Computed values

[DFT-r2SCAN] trigonal GaAl2As3 (gallium aluminum arsenide) in P3m1, +0.5% biaxial strain in the (0001) plane: atomic volume = 23.0 Å³/atom
[DFT-PBE] monoclinic Sc5In2N7 (scandium indium nitride) in C2/m, C2/m order with 33% unlike pairs: relative energy vs. the C2/m ordering with 38% heteroatomic pairs = 0.052 meV atom⁻¹
[DFT-PBE] tetragonal SrAg2Si2 (strontium silver silicide) in I4/mmm, at 2 GPa: atomic volume = 20.0 Å³/atom; vs lab value: SrAg2Si2 (I4/mmm) at ambient pressure: volume = 20.11 Å³/atom (diffraction)
[Stillinger-Weber (force field)] trigonal ordered ZnSe0.5Te0.5 in P3m1, +3% shear strain between [11-20] and [1-100]: E_strained − E_unstrained = 2.488 meV atom⁻¹, shear stress component = 1.016 GPa
[DFT-PBEsol] rhombohedral NiTi3 intermetallic in R-3m, on the lattice of NiAl3: in-plane ρ0 × λ (⊥ c) = 6.555 10⁻¹⁶ Ω m², ρ0 × λ (∥ c) = 17.00 10⁻¹⁶ Ω m²
[r2SCAN+D3(BJ)-ATM] TiSi3O8 in I-42d, I212121 order: E − E(P-4m2 ordering) = -15.59 meV atom⁻¹
[r2SCAN+rVV10] Lu2Pb2O7 in C2/m (remark: without LO-TO splitting): maximum zone-center phonon frequency (no LO-TO splitting) = 813 cm^-1
[MACE-MPA-0 (machine-learned potential)] monoclinic ordered Ta0.6Nb0.4P in Cm: wavenumber of the lowest-lying optical phonon at the Brillouin zone centre (negative if imaginary) = 84.95 cm^-1
[DFT-PBE] orthorhombic ordered Ta0.5Nb0.5N in Imm2, +2% uniaxial strain along [001]: E_strained − E_unstrained = 6.735 meV atom⁻¹, applied uniaxial stress (σ > 0 for tension) = 10.28 GPa
[MACE-MPA-0+D3(BJ) (machine-learned potential)] Si3GeO8 in C2/m: atomic volume = 8.3 Å³/atom
[PET-OMAD-S (machine-learned potential)] cubic Li6MgCl8 (lithium magnesium chloride) in Fm-3m: formation enthalpy = -1.89 eV per atom
[DFT-PBEsol] tetragonal RuAl2 intermetallic in I4/mmm, -1% uniaxial strain along [100]: atomic volume = 13.7 Å³/atom
[SevenNet-l3i5+D3(BJ) (machine-learned potential)] AgH4InO4 in P2/m: formation enthalpy = -0.96 eV per atom
[DFT-r2SCAN] orthorhombic ordered W0.5Mo0.5 in Pmm2, +2.4% uniaxial strain along [010]: density of states within about 0.2 eV of the Fermi energy = 0.470 states/eV per atom
[DFT-PBE] tetragonal LaBiGa2O6 (lanthanum bismuth gallium oxide) in P4/mmm: elastic constant C33 = 289.7 GPa, elastic constant C44 = 95.19 GPa, ν_VRH = 0.274, vL (polycrystal) = 6.039 km/s, polycrystalline transverse sound velocity = 3.371 km/s, Debye temperature ΘD from the average sound velocity = 488.7 K
[DFT (LDA)] rhombohedral zinc silicon nitride (ZnSiN2) in R3m: directionally averaged hole effective mass (harmonic mean) = 0.644 mₑ
[PBE+D3(BJ)] monoclinic ordered Sb2S1.5Te1.5 in P2/m: modulus of rigidity (Hill average) = 22.84 GPa, VRH Young's modulus = 56.71 GPa
[GW (G0W0 from PBE)] cubic lanthanum aluminium oxide in Pm-3m, +4.5% biaxial strain in the (111) plane: calculated band gap = 4.36 eV; vs lab value: unstrained LaAlO3 (perovskite): band gap = 5.6 eV (d-state bandgap)
[HSE06@PBE] β-BiI in C2/m: calculated band gap = 0.98 eV; vs lab value: band gap = 0.14 eV (ARPES on cleaved)
[MACE-MPA-0 (machine-learned potential)] tetragonal CdFeTe2 (cadmium iron telluride) in P-4m2: formation enthalpy = -0.08 eV per atom
[DFT-PBEsol] orthorhombic ordered Sn0.5Si0.5O2 in Pmn21, +0.75% biaxial strain in the (100) plane (remark: without LO-TO splitting): maximum zone-center phonon frequency (no LO-TO splitting) = 845 cm^-1
[DFT (LDA)] trigonal TiMo3Fe8 intermetallic in P3m1, -1.5% uniaxial strain along [0001], other dimensions held: density of states within about 0.4 eV of the Fermi energy = 1.342 states/eV per atom, E_strained − E_unstrained = 4.030 meV atom⁻¹, applied uniaxial stress (σ > 0 for tension) = -7.956 GPa
[PET-OMAD-S (machine-learned potential)] orthorhombic ordered NbAs0.25P0.75 in Fdd2: atomic volume = 16.0 Å³/atom
[DFT-PBEsol] tetragonal Sc2O2Se in I4/mmm: unit-cell edge length a = 3.583 Å, lattice parameter c = 11.22 Å, calculated density = 4.633 g/cm3, average nearest-neighbor distance ⟨dNN⟩ = 2.267 Å
[PBE+D3(BJ)] hexagonal WPBr in P-6m2, on the lattice of WAsBr: density of states within about 0.2 eV of the Fermi energy = 0.877 states/eV per atom
[HSE06@PBE] trigonal Cd5HgS2Se4 in P3m1, +2.4% biaxial strain in the (0001) plane: calculated direct band gap = 1.015 eV
[DFT-PBEsol] orthorhombic RuCo2NiSi8 (ruthenium cobalt nickel silicide) in Cmmm, -1% biaxial strain in the (001) plane: atomic volume = 13.1 Å³/atom
[ADP (force field)] monoclinic TaCu intermetallic in C2/m (remark: doubtful: it relaxed to a cell whose proportions differ from the given one's by over 8%): atomic volume = 16.3 Å³/atom
[PBE+D4] Al3As2Sb in I-4m2, on the lattice of Ga3As2Sb: modulus of rigidity (Hill average) = 36.60 GPa, VRH Young's modulus = 92.49 GPa, elastic constant C11 = 122.0 GPa, elastic constant C12 = 25.85 GPa, elastic constant C13 = 48.56 GPa
[DFT-r2SCAN] tetragonal NaBiSe2 (sodium bismuth selenide) in P4/mmm (remark: doubtful: it includes the strain energy of another functional's geometry): E − E(R-3m ordering) = 113.6 meV atom⁻¹
[DFT (LDA)] Ti2N2ClBr in Pmm2: bulk modulus K = 64 GPa
[DFT-PBEsol] ordered Hf0.5Zr0.5Se2, freestanding sheet, -1.5% uniaxial strain along a shortest lattice vector: E_strained − E_unstrained = 2.172 meV atom⁻¹, uniaxial stress (tension positive) = -1.106 N/m